AuCuPd₄Sn₂ (space group Pmmm), -3% biaxial strain in the (001) plane by DFT-HSE06 => average volume per atom 15.9 A^3/atom
FeZn6 (space group Fm-3m), spins alternating (111) planes by DFT-r2SCAN => average volume per atom 14.5 A^3/atom
rock salt HfN (space group Fm-3m) by LAK => average volume per atom 11.7 A^3/atom; vs observed: volume 11.53 Å³/atom (diffraction)
Ag₄O₄STe (space group P2₁3) by PET-OMat-S (machine-learned potential) => average volume per atom 17.5 A^3/atom
Ru (space group Im-3m) by AM05 => average volume per atom 13.7 A^3/atom; vs observed: Ru (P63/mmc): volume 13.57 Å³/atom (diffraction)
AlSc₅Zn₄ (space group P4/mmm) by DFT (LDA) => average volume per atom 17.5 A^3/atom
rock salt GeS (space group Fm-3m) by DFT-r2SCAN => average volume per atom 19.6 A^3/atom; vs observed: GeS (Pnma): volume 20.48 Å³/atom (diffraction)
MgMn₃SeTe₃ (space group Amm2) by DFT-HSE06 (remark: not the ground state) => average volume per atom 31.4 A^3/atom
FeNi₃S₄ (space group P-43m) by MACE-MPA-0 (machine-learned potential) => average volume per atom 16.5 A^3/atom
LaNaO₆Ta₂ (space group Fm-3m) by DFT-PBEsol => average volume per atom 12.7 A^3/atom
MgZnNa4Si2Se8 (space group Amm2), at 2 GPa by DFT-HSE06 => average volume per atom 25.6 A^3/atom
GaSc₅Te₄ (space group I4/m) by DFT-PBEsol => average volume per atom 23.8 A^3/atom
CaTa2O6 (space group C2/m) by vdW-DF-C09 => average volume per atom 13.6 A^3/atom; vs observed: CaTa2O6 (Pnma): volume 12.41 Å³/atom (diffraction)
ordered Hf₂.₅Zr₁.₅PtCu (space group Cm), at 4.5 GPa by DFT-r2SCAN => average volume per atom 18.6 A^3/atom
BaO₆PbRuSr (space group F-43m) by DFT (LDA) (remark: not the ground state) => average volume per atom 13.9 A^3/atom
O₂P₂Se₃Sr₂ (space group C2/m) by DFT-HSE06 => average volume per atom 21.5 A^3/atom